HSE12s predicts that hexagonal TaS₂ (P-6m2) has a DOS near EF (about ±0.4 eV) of 0.545 states/eV per atom. BEEF-vdW gives monoclinic Mo₄Rh₈Co₃Ir (Cm) a DOS near EF (about ±0.4 eV) of 0.829 states/eV per atom, a spin polarisation near the Fermi level of -1.46 % and a largest single-site spin moment (m_max) of 1.115 μ_B. r2SCAN+D3(BJ) predicts that HfZr2TiTe8 (P2/m) (at 2 GPa) has a DOS near EF (about ±0.4 eV) of 0.322 states/eV per atom. DFT (r2SCAN) predicts that orthorhombic Co₆Mg₃Al₂Si (Immm) (at a pressure of 3 GPa) has a DOS near EF (about ±0.4 eV) of 0.402 states/eV per atom. MS1 predicts that orthorhombic BeZnPb₂As₄ (Fmm2) has a DOS near EF (about ±0.4 eV) of 0.105 states/eV per atom. hybrid DFT (HSE06) predicts that monoclinic RhZn₁₃ (C2/m) has a DOS near EF (about ±0.4 eV) of 0.170 states/eV per atom. SCAN+rVV10 predicts that cubic Ta₁₅Ru (Pm-3m) (at a pressure of 10 GPa) has a DOS near EF (about ±0.4 eV) of 1.088 states/eV per atom. DFT-LDA predicts that trigonal TaWSSe₃ (P-3m1) (at a pressure of 8 GPa) has a DOS near EF (about ±0.4 eV) of 0.378 states/eV per atom. DFT-LDA gives rhombohedral Al₄Zr₂C₅ (R-3m) ([1-100] axis strained uniaxially by +1.5%) a DOS near EF (about ±0.4 eV) of 0.174 states/eV per atom. BEEF-vdW predicts that trigonal SrCuTeO₆ (P312) has a DOS near EF (about ±0.4 eV) of 0.392 states/eV per atom, a spin polarisation near the Fermi level of 45.48 % and a largest single-site spin moment (m_max) of 0.385 μ_B. BEEF-vdW predicts that Fe5CoZn2 (Pbam) has a DOS near EF (about ±0.4 eV) of 0.684 states/eV per atom, a spin polarisation near the Fermi level of -47.68 % and a largest single-site spin moment (m_max) of 2.550 μ_B. SCAN+rVV10 gives triclinic C₁₂H₁₆Cl₂AgN₄O₈ (P-1) a DOS near EF (about ±0.4 eV) of 0.066 states/eV per atom. DFT (r2SCAN) gives Ba2FeNi3P8 (P-4m2) a DOS near EF (about ±0.4 eV) of 0.450 states/eV per atom, a spin polarisation near the Fermi level of -16.50 % and a largest single-site spin moment (m_max) of 1.674 μ_B. DFT (PBEsol) predicts that orthorhombic HfV₂Ta₆C₆ (Immm) ((010)-plane biaxial strain: -3.6%) (remark: doubtful: the average over energy may be far from the value at the Fermi level itself, and can even change the other way) has a DOS near EF (about ±0.4 eV) of 0.433 states/eV per atom. DFT (r2SCAN) predicts that tetragonal Fe₂TeS₆ (P4₂/mnm) (at a pressure of 5 GPa) has a DOS near EF (about ±0.4 eV) of 0.506 states/eV per atom, a spin polarisation near the Fermi level of -20.82 % and a largest single-site spin moment (m_max) of 1.834 μ_B. hybrid DFT (HSE06) predicts that monoclinic Fe₃Co₆Ni₂Pd₄ (Cm) (ordering with Cm symmetry, 33% of pairs unlike) (remark: doubtful: the cells may be in different spin or electronic states, so their differences needn't come from the stated change) has a DOS near EF (about ±0.4 eV) of 0.359 states/eV per atom and a spin polarisation near the Fermi level of -37.22 %. SCAN predicts that trigonal Ta₂NbGe₃C₆ (P3m1) has a DOS near EF (about ±0.4 eV) of 0.300 states/eV per atom. DFT (PBEsol) predicts that hexagonal Y₃NiLiCuAl₃ (P-62c) has a DOS near EF (about ±0.4 eV) of 0.796 states/eV per atom. DFT (PBEsol) predicts that orthorhombic Ca₂NbO₃ (Immm) (with the lattice vectors of Ca₂VO₃) (remark: doubtful: a missing or small moment may come from starting with too little spin, or none) has a DOS near EF (about ±0.4 eV) of 0.437 states/eV per atom. DFT (r2SCAN) gives tetragonal UCu₄Al₈ (I4/mmm) (remark: doubtful: the cell isn't fully relaxed) a DOS near EF (about ±0.4 eV) of 0.366 states/eV per atom, a spin polarisation near the Fermi level of 30.55 % and a largest single-site spin moment (m_max) of 2.566 μ_B. DFT (r2SCAN) predicts that Ga3B3N4P2 (P3m1) has a DOS near EF (about ±0.4 eV) of 0.089 states/eV per atom. DFT (r2SCAN) gives WCrNi6 (Pmm2) a DOS near EF (about ±0.4 eV) of 0.875 states/eV per atom and a largest single-site spin moment (m_max) of 2.625 μ_B. rev-vdW-DF2 gives tetragonal TiV₂CN₂ (I4/mmm) a DOS near EF (about ±0.4 eV) of 0.652 states/eV per atom. mBEEF predicts that rhombohedral V₂Co₃NiSi₆ (R3m) has a DOS near EF (about ±0.4 eV) of 0.405 states/eV per atom. hybrid DFT (HSE06) gives BiSb3S6 (C2/c) (remark: doubtful: the cells may differ in a second way, such as a distortion that only some of them made, so their differences needn't come from the stated change) a DOS near EF (about ±0.4 eV) of 0.258 states/eV per atom. rev-vdW-DF2 predicts that trigonal VPtS₃Se (P3m1) (spin polarization neglected) has a DOS near EF (about ±0.4 eV) of 0.490 states/eV per atom and a relative energy vs. FM start of 73.95 meV per V atom. DFT-LDA predicts that Ga2AlNSb2 (P3m1) has a DOS near EF (about ±0.4 eV) of 0.236 states/eV per atom. DFT (r2SCAN) predicts that hexagonal NaFeH₃ (P6₃/mmc) (all spins aligned parallel) has a DOS near EF (about ±0.4 eV) of 0.327 states/eV per atom and a spin polarisation near the Fermi level of -66.28 %. TASK predicts that orthorhombic Ti₂Nb₂CoAl₇ (Imm2) has a DOS near EF (about ±0.4 eV) of 0.458 states/eV per atom, a spin polarisation near the Fermi level of -10.10 % and a largest single-site spin moment (m_max) of 1.674 μ_B. DFT (PBEsol) predicts that monoclinic Mg₂Ge₃ZnS₆ (P2/m) (with the lattice vectors of Mg₂Cd₃ZnS₆) has a DOS near EF (about ±0.4 eV) of 0.054 states/eV per atom. HISS predicts that UAu2Si2 (I4/mmm) has a DOS near EF (about ±0.4 eV) of 0.181 states/eV per atom and a largest single-site spin moment (m_max) of 2.719 μ_B. As measured, it has an ordered moment of 0.9 μB (tetragonal ThCr2Si2 type, single crystal, for U, 2 K, single-crystal neutron diffraction with bulk magnetization). DFT (PBEsol) gives trigonal Mo₄IrRhAl₆ (P-3m1) a DOS near EF (about ±0.4 eV) of 0.516 states/eV per atom.